DFT (PBEsol) run on LiCaScF6 (P3) (remark: without LO-TO splitting) finished: highest zone-center phonon frequency = 456 cm-1
DFT (r2SCAN) run on orthorhombic Ca2CdSe3 (Immm) (remark: without LO-TO splitting) finished: highest zone-center phonon frequency = 280 cm-1
PET-OMat-S (machine-learned potential) run on Sc4SbGaN2 (P-6m2) (remark: without LO-TO splitting) finished: highest zone-center phonon frequency = 450 cm-1
DFT (r2SCAN) run on rhombohedral Cd4SSeTe2 (R3m), -0.5% biaxial strain in the (0001) plane (remark: without LO-TO splitting) finished: highest zone-center phonon frequency = 268 cm-1
DFT (PBEsol) run on zinc blende ZnS (F-43m), +4.5% shear strain between [110] and [001] (remark: without LO-TO splitting) finished: highest zone-center phonon frequency = 283 cm-1; vs lab value: unstrained ZnS (F-43m): highest zone-centre phonon 277 cm⁻¹ (Raman scattering at room temperature)
DFT (PBEsol) run on Nb2O5 (C2/m), -0.8% uniaxial strain along [100] (remark: without LO-TO splitting) finished: highest zone-center phonon frequency = 951 cm-1; vs lab value: unstrained Nb2O5 (N, C2/m): highest zone-centre phonon 995 cm⁻¹ (298 K)
r²SCAN+rVV10 run on hexagonal BP (P-6m2), -3% uniaxial strain along [1-100], other dimensions held (remark: without LO-TO splitting) finished: highest zone-center phonon frequency = 1049 cm-1; vs lab value: unstrained BP (zinc blende, F-43m): highest zone-centre phonon 794 cm⁻¹ (300 K, Raman scattering)
DFT (r2SCAN) run on tetragonal GaAs (P4_2/mnm), +3.6% biaxial strain in the (001) plane, other dimensions held (remark: without LO-TO splitting) finished: highest zone-center phonon frequency = 260 cm-1; vs lab value: unstrained GaAs (F-43m): highest zone-centre phonon 269.1 cm⁻¹ (polycrystal, 295 K, micro-Raman)
DFT (r2SCAN) run on monoclinic BaSrBi2S5 (Cm) (remark: without LO-TO splitting) finished: highest zone-center phonon frequency = 277 cm-1
r²SCAN+D3(BJ) run on rhombohedral MgSnBr6 (R-3), -3% biaxial strain in the (0001) plane (remark: without LO-TO splitting) finished: highest zone-center phonon frequency = 235 cm-1
DFT (r2SCAN) run on monoclinic Ag2Al2STeSe2 (C2), -1% biaxial strain in the (001) plane (remark: without LO-TO splitting) finished: highest zone-center phonon frequency = 419 cm-1
PET-MAD-S 1.6 (machine-learned potential) run on cubic LaPt4Ag (F-43m) (remark: without LO-TO splitting) finished: highest zone-center phonon frequency = 218 cm-1
HSE06+D3(BJ) run on Sn3S5Se (P31m), -1.5% biaxial strain in the (0001) plane (remark: without LO-TO splitting) finished: highest zone-center phonon frequency = 357 cm-1
MACE-MPA-0 (machine-learned potential) run on tetragonal Pd2AgSn (P4/mmm) (remark: without LO-TO splitting) finished: highest zone-center phonon frequency = 143 cm-1
PET-OMAD-S (machine-learned potential) run on monoclinic SrAsH (P2_1/m), +1.6% biaxial strain in the (010) plane (remark: without LO-TO splitting) finished: highest zone-center phonon frequency = 1887 cm-1
PET-OMat-S (machine-learned potential) run on monoclinic Sc2GaAlN4 (P2/m) (remark: without LO-TO splitting) finished: highest zone-center phonon frequency = 647 cm-1